Calculated properties

compound, space group, system, method, mean atomic volume [Å³/atom], lab value
face-centered cubic Rh, -, -, optB88-vdW, 14, volume = 13.75 Å³/atom (diffraction)
Zr₂GeO₆, "Immm, No. 71", -, rigid-ion Morse (force field), 10, -
MgLaYO₄, "I4mm, No. 107", at 4 GPa, r2SCAN meta-GGA, 12, -
W₃Mo₅N₈, "C2/m, No. 12", +1% uniaxial strain along [001], r2SCAN meta-GGA, 10, -